Calculated properties

PBEsol gives SrPbHf2O6 (space group Imm2) a bulk modulus of 165 GPa.

PBEsol+D3 predicts that rhombohedral PbCaF6 (space group R-3, rhombohedral) (remark: doubtful: it relaxed to a cell whose proportions differ from the given one's by over 8%) has a lowest optical phonon at the zone centre (negative if imaginary) of 83.65 cm⁻¹.

SCAN+rVV10 predicts that monoclinic Ga2Cu2Te3Se (space group C2, monoclinic) (remark: doubtful: it includes the strain energy of another functional's geometry) has an energy of mixing from CuGaSe2 and CuGaTe2 in the I-42d structure of 11.43 meV/atom.

PET-OMat-S (machine-learned potential) predicts that tetragonal MgBa2S2Br2 (space group I4/mmm, tetragonal) (+1% equibiaxial strain in (100)) has an energy relative to the unstrained cell of 1.222 meV/atom and a mean in-plane stress, positive in tension of 0.641 GPa.

vdW-DF2 predicts that hexagonal Rh (space group P6_3/mmc, hexagonal) (+1% equibiaxial strain in (0001)) has a calculated band gap of 0.00 eV. Experimentally, unstrained Rh (phase not stated) has a band gap of 0 eV (a metal, no gap).

r2SCAN+D3(BJ) predicts that trigonal Sn3S2Se4 (space group P-3m1, trigonal) (+4.5% equibiaxial strain in (0001)) (remark: without LO-TO splitting) has a top optical phonon of 295 cm-1.

SCAN predicts that YTi2Rh3 (space group P4/mmm) has an energy of formation of -0.91 eV/atom.

vdW-DF gives trigonal BiTlCl6 (space group P312, trigonal) (using the InBiCl6 cell parameters) a lowest optical phonon at the zone centre (negative if imaginary) of 23.09 cm⁻¹.

SOGGA predicts that Mg2CdHgTe4 (space group Pm) has a mean electron mass of 0.11 m_e.

AM05 predicts that orthorhombic InIrS (space group Pmn2_1, orthorhombic) has a mean electron mass of 0.50 m_e.

HSE06 gives trigonal AlCuAu (space group P3m1, trigonal) a volume of 14.8 Å³/atom.

PET-OMAD-S (machine-learned potential) predicts that orthorhombic InSr2Si (space group Amm2, orthorhombic) has an energy of formation of -0.45 eV/atom.

MACE-MPA-0 (machine-learned potential) predicts that hexagonal TaLiO2 (space group P6_3/mmc, hexagonal) has an elastic constant C44 of 72.27 GPa, a Poisson's ratio (Hill average) of 0.262, a longitudinal speed of sound in a polycrystal of 5.712 km/s, a transverse speed of sound in a polycrystal of 3.244 km/s and an elastic Debye temperature of 500.7 K.

HSE06 gives tetragonal Cu2YLaO2Te2 (space group P4mm, tetragonal) an elastic constant C13 of 48.93 GPa, an elastic constant C33 of 93.85 GPa, an elastic constant C44 of 18.79 GPa and a Poisson's ratio (Hill average) of 0.320.

r2SCAN predicts that trigonal Hf4S5Te3 (space group P3m1, trigonal) has a calculated band gap of 0.00 eV.

PBEsol gives cubic C (space group Fd-3m, cubic) (+1.12% [001]/[110] shear strain) a static permittivity of 5.9. In the lab, unstrained C (diamond, Fd-3m) shows a static permittivity of 5.7 (CVD).

WC gives trigonal MgZn2O3 (space group P-3m1, trigonal) an energy of formation of -1.84 eV/atom.

GW (G0W0@r2SCAN) predicts that chalcopyrite ZnSiAs2 (1.5 GPa) has a calculated band gap of 1.64 eV. As measured, ZnSiAs2 (I-42d) at ambient pressure has a band gap of 1.74 eV (experimental pseudodirect gap quoted from Landolt-Börnstein).

SevenNet-0 (machine-learned potential) predicts that tetragonal NiIrGe (space group P4/nmm, tetragonal) (remark: doubtful: it relaxed to a cell whose proportions differ from the given one's by over 8%) has an elastic constant C11 of 158.2 GPa, an elastic constant C12 of 237.4 GPa, an elastic constant C13 of 146.9 GPa, an elastic constant C33 of 245.0 GPa and an elastic constant C44 of -5.29 GPa.

HSE06 predicts that rhombohedral Hf2LaNaO6 (space group R3, rhombohedral) has a mean electron mass of 1.58 m_e.

MACE-MPA-0 (machine-learned potential) gives tetragonal Al2TiSi (space group I-4m2, tetragonal) a shear modulus (Hill average) of 84.81 GPa, a Young's modulus (Hill average) of 205.3 GPa, an elastic constant C11 of 204.2 GPa, an elastic constant C12 of 118.3 GPa, an elastic constant C13 of 51.14 GPa and an elastic constant C33 of 218.1 GPa.

r2SCAN predicts that tetragonal Sn4Sc7Zr (space group I-42m, tetragonal) has a volume of 23.8 Å³/atom.

PBEsol+U predicts that rhombohedral CuYSe2 (space group R-3m, rhombohedral) (remark: without LO-TO splitting) has a top optical phonon of 318 cm-1.

PBEsol predicts that LiInS2 (space group P3m1) has a bulk modulus of 52 GPa.